Simulation summary

PET-OMat-S (machine-learned potential) run on Mo4TaW3 (#47), biaxially strained by +1.5% in the (100) plane, cell otherwise fixed finished: lowest zone-center optical phonon frequency (negative if imaginary) = 93.82 1/cm
DFT-HSE06 run on HfNTi2 (#65) finished: N(E) within ~0.2 eV of EF = 0.283 states/eV per atom, Fermi velocity averaged over the Fermi surface = 4.948 10⁵ m/s, Voigt–Reuss–Hill shear modulus = 111.1 GPa, Young's modulus E in the Hill approximation = 272.5 GPa, Poisson's ratio (Hill) = 0.227, isotropic aggregate VP = 6.226 km s⁻¹
DFT-HSE06 run on C4TaTi2W (#156), lattice fixed to that of TaWMo2C4 finished: N(E) within ~0.2 eV of EF = 0.294 states/eV per atom
OFR2 run on Pb3S2Se (Cmcm) finished: theoretical smallest valence-to-conduction band gap at the same k-point = 1.374 eV
DFT-r2SCAN run on Mo3Co2Ni (P-6m2) finished: ρ = 9.788 g cm⁻³, average nearest-neighbor distance = 2.628 Å, a = 2.668 Å, cell parameter along the c axis = 12.78 Å, ⟨d⟩ from the Co site to its 12 NNs = 2.648 Å
M06-SX run on BiO6Pb2Y (#12), lattice fixed to that of YPb2SbO6 finished: theoretical bandgap energy = 3.33 eV
DFT-HSE06 run on hexagonal zinc telluride (#186), [0001], [1-100] shear strain component = +1.12% finished: theoretical smallest valence-to-conduction band gap at the same k-point = 2.263 eV; vs measured: ZnTe (P63mc): band gap = 2.3 eV (nanostructure, micro-photoluminescence of single nanowires at room temperature)
DFT-r2SCAN run on HfS2 (hafnium disulfide) (#61) finished: ρ = 6.831 g cm⁻³, average nearest-neighbor distance = 2.531 Å, a = 6.158 Å, unit-cell parameter b = 11.99 Å, cell parameter along the c axis = 6.391 Å, average distance from the S site to the atoms in its nearest-neighbour shell = 2.612 Å; vs measured: HfS2 (hexagonal, P-3m1): density = 6.03 g/cm³ (theoretical density)
DFT-PBEsol run on HfGeO4 (C2221) (remark: without LO-TO splitting) finished: highest optical phonon frequency at Γ = 1019 1/cm
PET-OMAD-S (machine-learned potential) run on ordered KLiTe0.25Se0.75 (#6) finished: Voigt–Reuss–Hill shear modulus = 14.76 GPa, Young's modulus E in the Hill approximation = 36.45 GPa, largest normal-mode wavenumber at the simulation cell's Brillouin-zone center = 322.0 1/cm, mixing enthalpy with respect to Pnma KLiTe and Pnma KLiSe = 8.923 meV/atom, Poisson's ratio (Hill) = 0.235, isotropic aggregate VP = 3.694 km s⁻¹
DFT-r2SCAN run on La3SSb2 (#164) finished: electrical resistivity at 300 K = 47.6 micro-ohm cm
DFT-PBEsol run on ordered HgSnAs1.5Sb0.5 (#5) finished: lowest zone-center optical phonon frequency (negative if imaginary) = 18.16 1/cm